Simulation summary

DFT (PBEsol) gives Ge3Si (Pmn2_1) (remark: doubtful: the gap is so narrow that the bands may be crossed or inverted) a computed minimum direct energy gap of 0.075 eV.
Experiment gives MoN (δ, hexagonal) a bulk modulus of 345 GPa. DFT (PBE) predicts that delta2-molybdenum mononitride has a compression modulus of 339 GPa.
DFT (r2SCAN) predicts that Pb2HfTiO6 (P4/mmm) has a volume of 13.1 Å³ per atom.
PBE+D3(BJ) gives an ultrathin sheet of SnSSe (biaxially strained in plane by +4.8%) a computed minimum direct energy gap of 1.391 eV.
DFT (PBEsol) predicts that Li2ZnTiH8 (P-1) ([001] axis strained uniaxially by -1.5%) has a cell parameter a of 5.300 angstrom, a lattice constant b of 5.730 angstrom, a unit-cell parameter c of 7.135 angstrom, a density of 2.310 g/cm³, an avg. NN distance rNN of 1.752 angstrom and a shortest H–neighbor distance in the first coordination shell of 1.581 angstrom.
PBE+D3 predicts that α-NaAlO2 (R-3m) (+1% uniaxial strain along [1-100], other dimensions held) has a me* of 0.39 m_0.
HSE06@PBE gives BeCd2PbSe4 (Pmm2) (on the lattice of BeCd2HgSe4) a computed energy gap of 1.22 eV.
When ZnS (P63mc) is measured, the volume is 19.81 Å³/atom (diffraction). SevenNet-0 (machine-learned potential) predicts that wurtzite ZnS (P63mc) has a volume of 20.3 Å³ per atom.
PBE+D3(BJ) predicts that In3GaTeSe3 (P3m1) (-1.2% biaxial strain in the (0001) plane) has a hole effective mass mh* harmonically averaged over directions of 0.143 m_0, an energy relative to the unstrained structure of 2.204 meV per atom and an average in-plane normal stress (+ tensile, − compressive) of -0.986 GPa.
PET-MAD-S 1.6 (machine-learned potential) predicts that CsCl-type CdAg has a compression modulus of 75 GPa.
HSEsol gives KCd4P3 (R-3m) ((0001) plane strained biaxially by +3%) a computed energy gap of 0.19 eV.
DFT (PBE) predicts that HfZr2TiO8 (Amm2) has a cell parameter a of 3.569 angstrom, a lattice constant b of 7.112 angstrom, a unit-cell parameter c of 10.55 angstrom, a density of 6.654 g/cm³ and an avg. NN distance rNN of 2.008 angstrom.
DFT (PBE) predicts that L12 NbRu3 (Pm-3m) has a cell parameter a of 3.893 angstrom, a density of 11.15 g/cm³ and an avg. NN distance rNN of 2.752 angstrom.
DFT (PBEsol) gives La2GaAlO6 (P4/mmm) a cell parameter a of 3.819 angstrom, a unit-cell parameter c of 7.640 angstrom, a density of 7.012 g/cm³ and an avg. NN distance rNN of 2.049 angstrom.
DFT (PBEsol) gives Zn4ReGa (F-43m) a computed energy gap of 0.00 eV.
DFT (r2SCAN) predicts that In2Ga3N5 (R3m) has a me* of 0.09 m_0.
In experiments on SrSe (Fm-3m), the band gap is 3.81 eV (single crystal, optical spectra). HSE06@PBE gives NaCl-type strontium monoselenide a computed energy gap of 3.16 eV.
PET-MAD-S 1.6 (machine-learned potential) gives VSiC2 (P3m1) a compression modulus of 211 GPa.
DFT (PBE) predicts that BaSrHfSnO6 (I-4) has a volume of 14.2 Å³ per atom.
SevenNet-l3i5 (machine-learned potential) gives L12 MnZn3 (Pm-3m) (remark: not the ground state) a longitudinal wave velocity of the polycrystalline aggregate of 4.239 km s⁻¹, a polycrystalline transverse sound velocity of 1.828 km s⁻¹ and a θD from elastic constants of 255.2 K.
AM05 gives CaPbC2O6 (R-3) a computed minimum direct energy gap of 4.222 eV.
DFT (PBE) gives In2Ga2AlSb5 (R3m) ((0001) plane strained biaxially by -0.75%) an energy relative to the unstrained structure of 1.045 meV per atom and an average in-plane normal stress (+ tensile, − compressive) of -0.691 GPa.
Experimentally, unstrained WS2 (tungstenite, P63/mmc) has a = 3.154, c = 12.362 Å. Experimentally, unstrained WS2 (tungstenite, hexagonal, P63/mmc) has a density of 7.733 g/cm³ (299 K, X-ray cell volume). PBE+D3(BJ) gives tungsten disulphide (WS2) (P6_3/mmc) ([1-100] axis strained uniaxially by -1.5%) a cell parameter a of 3.121 angstrom, a unit-cell parameter c of 12.15 angstrom, a density of 7.960 g/cm³, an avg. NN distance rNN of 2.396 angstrom, a shortest W–neighbor distance in the first coordination shell of 2.396 angstrom and a longest W bond length in the first coordination shell of 2.408 angstrom.
DFT (r2SCAN) gives MgHgS2 (R3m) ((0001) plane strained biaxially by -1.5%) a volume of 23.9 Å³ per atom.